First-principles data

| Formula | Symmetry | Case | Theory | Remark | Result | expt. |
|---|---|---|---|---|---|---|
| GaAl2P3 | C222, orthorhombic | -3% biaxial strain parallel to (010), zero out-of-plane strain | DFT-PBEsol | - | mean distance to the nearest neighbour 2.316 Å; shortest distance from Al to its first shell of neighbours 2.318 Å; longest distance from Al to its first shell of neighbours 2.321 Å | - |
| Mo3CrN4 | P-6m2, hexagonal | under biaxial strain of -1.6% in the (0001) plane | DFT-PBE | - | volume 9.4 Å³/atom | - |
| manganese monotelluride (MnTe) | R-3m, rhombohedral | - | DFT-PBE | - | volume 24.1 Å³/atom | MnTe (P63/mmc): volume 26.62 Å³/atom (diffraction) |
| Ba2SrZr2SnO9 | P3m1, trigonal | pressure: 4 GPa | DFT-PBE | - | lattice constant a 5.886 Å; lattice constant c 7.199 Å; density 6.207 g/cm³; mean distance to the nearest neighbour 2.244 Å; shortest distance from O to its first shell of neighbours 2.067 Å; longest distance from O to its first shell of neighbours 2.091 Å | - |
| cadmium difluoride (CdF2) | P6222, hexagonal | - | DFT-PBEsol | - | computed smallest direct gap 3.708 eV | CdF2 (Fm-3m): smallest direct gap 8.4 eV |
| indium monochloride (InCl) | Cmcm, orthorhombic | - | DFT-PBEsol | - | lowest optical phonon at the zone centre (negative if imaginary) 24.16 cm⁻¹ | - |
| ordered Hf0.75Zr0.25Mo2 | R3m, rhombohedral | +1.6% biaxial strain parallel to (0001), zero out-of-plane strain | DFT-PBEsol | - | mean distance to the nearest neighbour 2.816 Å; shortest distance from Hf to its first shell of neighbours 3.110 Å; longest distance from Hf to its first shell of neighbours 3.296 Å | - |
| TaRhCo2 | P4/mmm | - | SevenNet-0 (machine-learned potential) | - | volume 13.1 Å³/atom | - |
| Y6TaNbO14 | C2/m | -0.75% biaxial strain in the (010) plane | DFT-r2SCAN | doubtful | mean electron effective mass 2.57 m_e | - |
| B2 nickel monoaluminide | - | under biaxial strain of -1% in the (001) plane | DFT-PBE | - | density of states within about 0.2 eV of the Fermi level 0.423 states/eV per atom; mean Fermi velocity 7.245 10⁵ m/s; energy relative to the unstrained cell 0.753 meV/atom; mean in-plane stress, positive in tension -1.055 GPa | - |
| SbVS4 | - | freestanding sheet, in the unit cell of SbVSe4 | DFT-PBE | - | work function 5.97 eV | - |
| 1T-nickel ditelluride | P-3m1, trigonal | +1.5% biaxial strain parallel to (10-10), zero out-of-plane strain | PBE+D3(BJ) | - | density of states within about 0.2 eV of the Fermi level 0.549 states/eV per atom; mean Fermi velocity 5.904 10⁵ m/s; energy relative to the unstrained cell 4.419 meV/atom; mean in-plane stress, positive in tension 2.136 GPa | - |